Simulation summary

AlGaCu2S4 (I-42m); r²SCAN; frequency of the most intense Raman mode 331 cm⁻¹; percent of the area under the Raman spectrum due to the strongest band 47; Raman scattering efficiency S of the strongest mode 2200 ×10⁻⁹ per cm per sr; sum of the scattering efficiencies of all Raman lines 4800 ×10⁻⁹ per cm per sr; average ion-clamped dielectric constant 6.59
Nb4CrS8 (P6_3/mmc); r²SCAN; slope of ω(P) for the highest-energy phonon 4.3 cm-1/GPa; γ_i of the highest-frequency mode 0.85; minimum mode Grüneisen parameter for frequencies at or above 50 cm-1 0.3; bulk modulus 80 GPa
Ga2BaSb2O7 (R32), n-type carriers; HSE06 + spin-orbit coupling; peak τ-scaled power factor σS²/τ at 300 K 14 ×10¹⁰ W/(m K² s); peak τ-scaled power factor σS²/τ at 600 K 27 ×10¹⁰ W/(m K² s); peak τ-scaled power factor σS²/τ at 900 K 36 ×10¹⁰ W/(m K² s)
1T-PtS2; r2SCAN+rVV10; average on-site harmonic force constant for platinum 348 N/m; average on-site harmonic force constant for sulfur 183 N/m
Er4Na5Si4O16F (I-4); r²SCAN; mean atomic volume 11.7 Å³ per atom
β-Sr2SiO4; r²SCAN; ε_∞ 3.07; phonon contribution to the static permittivity 9.26; optical refractive index 1.75; optical anisotropy Δn 0.028; sub-gap reflectivity R 0.075; electronic polarizability α_e 9.54 Å³ per formula unit; vs expt.: refractive index = 1.752 (at 656 nm, greatest principal value, dispersion immersion method)
lambda-PrBO3, n-type carriers; HSE; absolute Seebeck coefficient S(T = 900 K) at doping level N = 1e+18 cm⁻³ -773 μV K⁻¹; absolute Seebeck coefficient S(T = 900 K) at doping level N = 1e+19 cm⁻³ -575 μV K⁻¹; absolute Seebeck coefficient S(T = 900 K) at doping level N = 1e+20 cm⁻³ -377 μV K⁻¹; absolute Seebeck coefficient S(T = 900 K) at doping level N = 1e+21 cm⁻³ -183 μV K⁻¹
CdCeAsO (P4/nmm), at a temperature of 300 K; r²SCAN; 50% quantile of the κ_L-weighted phonon frequency distribution for a 100 nm grain size 57 cm⁻¹; 90% quantile of the κ_L-weighted phonon frequency distribution for a 100 nm grain size 288 cm⁻¹